Calculated properties

| formula | space group | case | theory | remark | result | observed |
|---|---|---|---|---|---|---|
| Ti$_{2}$TaAlC$_{2}$ | P6$_{3}$mc, #186 | - | GGA-PBEsol | - | density of states within about 0.4 eV of the Fermi level 0.326 states/eV per atom; shear modulus (Hill average) 144.5 GPa; Young's modulus (Hill average) 344.9 GPa; elastic constant C11 385.7 GPa; elastic constant C12 82.20 GPa; elastic constant C13 106.1 GPa | - |
| ordered BeSiAs$_{1.5}$P$_{0.5}$ | C2, #5 | - | r²SCAN+D3(BJ) | - | mean electron effective mass 0.39 m_e | - |
| BiNbO$_{4}$ (bismuth orthoniobate) | P2/c, #13 | - | GGA-PBEsol | - | bulk modulus 136 GPa | - |
| Sr$_{3}$N$_{2}$ (tristrontium dinitride) | P$\bar{3}$m1, #164 | - | r²SCAN | - | density 3.818 g/cm³; mean distance to the nearest neighbour 2.554 Å; lattice constant a 3.889 Å; lattice constant c 9.660 Å; mean distance from the Sr site to its first shell of neighbours 2.652 Å | - |
| ordered Rb$_{0.5}$Li$_{0.5}$AgTe | P$\bar{3}$m1, #164 | - | GGA-PBEsol | - | mean electron effective mass 0.10 m_e | - |
| MgY$_{2}$O$_{4}$ | Cmce, #64 | - | GGA-PBEsol | doubtful | hole mass (harmonic mean over directions) 1.750 m_e | - |
| ordered Cd$_{0.8}$Zn$_{0.2}$Se | I$\bar{4}$m2, #119 | - | GGA-PBEsol | doubtful | mean electronic relative permittivity 8.069; long-wavelength refractive index (mean over directions) 2.841 | - |
| YInS$_{3}$ | R3c, #161 | - | BEEF-vdW | - | volume 24.6 Å³/atom | - |
| ZrIrRhNi | Pmmm | - | r²SCAN+rVV10 | - | density of states within about 0.2 eV of the Fermi level 0.887 states/eV per atom; mean Fermi velocity 3.569 10⁵ m/s | - |
| 4H-SiC | P63mc | -3.6% biaxial strain in the (0001) plane | GGA-PBEsol | - | energy relative to the unstrained cell 54.83 meV/atom; mean in-plane stress, positive in tension -24.91 GPa | - |
| BaLaAgO4 | I4mm | - | GGA-PBEsol | without LO-TO splitting | highest zone-center phonon frequency 651 cm-1 | - |
| ordered MgSn$_{0.5}$Si$_{0.5}$N$_{2}$ | I$\bar{4}$2m, #121 | - | GGA-PBEsol | - | hole mass (harmonic mean over directions) 1.349 m_e; shear modulus (Hill average) 78.50 GPa; Young's modulus (Hill average) 201.9 GPa; elastic constant C11 212.4 GPa; elastic constant C12 148.8 GPa | - |
| Zn$_{5}$AgSi | P4/mmm, #123 | - | HSE | - | calculated band gap 0.00 eV | - |
| BaCO$_{3}$ (barium carbonate) | R3m, #160 | - | HSEsol | - | calculated band gap 6.33 eV | - |
| Sn2Pb5Si | R3m | - | r²SCAN | - | volume 37.3 Å³/atom | - |
| Rb2Na2HfTe4 | C222 | - | evGW0@r²SCAN | - | calculated smallest direct gap 3.827 eV | - |
| MgZr$_{2}$Au | P4mm, #99 | - | GGA-PBEsol | - | volume 20.5 Å³/atom | - |
| CaSi$_{2}$ (calcium disilicide) | P4$_{3}$32, #212 | - | MACE-MPA-0 (machine-learned potential) | - | formation energy -0.33 eV/atom | CaSi2 (R-3m): formation enthalpy = -151 kJ/mol |
| Na$_{2}$TeBr$_{4}$I$_{2}$ | C2/m, #12 | - | PET-OMAD-S+D3(BJ) (machine-learned potential) | - | shear modulus (Hill average) 6.81 GPa; Young's modulus (Hill average) 18.43 GPa; Poisson's ratio (Hill average) 0.353; longitudinal speed of sound in a polycrystal 2.577 km/s; transverse speed of sound in a polycrystal 1.228 km/s; elastic Debye temperature 131.6 K | - |
| ordered Mg$_{0.75}$Cd$_{0.25}$O | Cmmm, #65 | - | GGA-PBEsol | - | mean electron effective mass 0.27 m_e | - |
| Zr$_{2}$N$_{2}$Se | P6$_{3}$/mmc, #194 | biaxially strained by +1% in the (0001) plane, cell otherwise fixed | GGA-PBEsol | without LO-TO splitting | highest zone-center phonon frequency 629 cm-1 | - |
| ordered Cs$_{0.5}$Rb$_{0.5}$AuO$_{2}$ | Amm2, #38 | - | r²SCAN | - | mean electronic relative permittivity 3.344; long-wavelength refractive index (mean over directions) 1.829 | - |
| Ga2B2N2SbAs | Cm | - | r²SCAN+D4 | doubtful: it includes the strain energy of another functional's geometry | formation energy -0.15 eV/atom | - |
| NaIrF$_{6}$ | R$\bar{3}$, #148 | - | GGA-PBEsol | doubtful: it relaxed to a cell whose proportions differ from the given one's by over 8%; without LO-TO splitting | highest zone-center phonon frequency 659 cm-1 | - |
| Al$_{2}$S$_{3}$ (dialuminum trisulfide) | Pbcn, #60 | - | HSE | - | calculated smallest direct gap 3.850 eV | Al2S3 (P61): band gap = 4.1 eV |
| NaAlSnO4 | I-4, No. 82 | - | GGA-PBEsol | - | calculated band gap 2.84 eV | - |
| ordered Sc$_{0.8}$Ga$_{0.2}$N | R$\bar{3}$m, #166 | - | HSE | - | formation energy -1.68 eV/atom | - |
| HfTiMoCu | F$\bar{4}$3m, #216 | - | GGA-PBEsol | - | elastic Debye temperature 329.0 K | - |
| GaTaO$_{4}$ (gallium orthotantalate) | Cmmm, #65 | - | r²SCAN | - | formation energy -2.68 eV/atom | - |
| Pt$_{2}$Cu$_{2}$AsPS$_{4}$ | Cm, #8 | external pressure of 12 GPa | HISS+SOC | - | volume 15.6 Å³/atom | - |
| HfSnS2Se2 | P-3m1 | - | DFT-LDA | - | volume 22.3 Å³/atom | - |
| L12 CrPt$_{3}$ | Pm$\bar{3}$m, #221 | -1.5% (001) biaxial strain | r²SCAN+SOC | - | net magnetic moment 0.74 μB/atom | unstrained Cr0.25Pt0.75 (Pm-3m): saturation moment per atom = 0.63 μB (spontaneous magnetization) |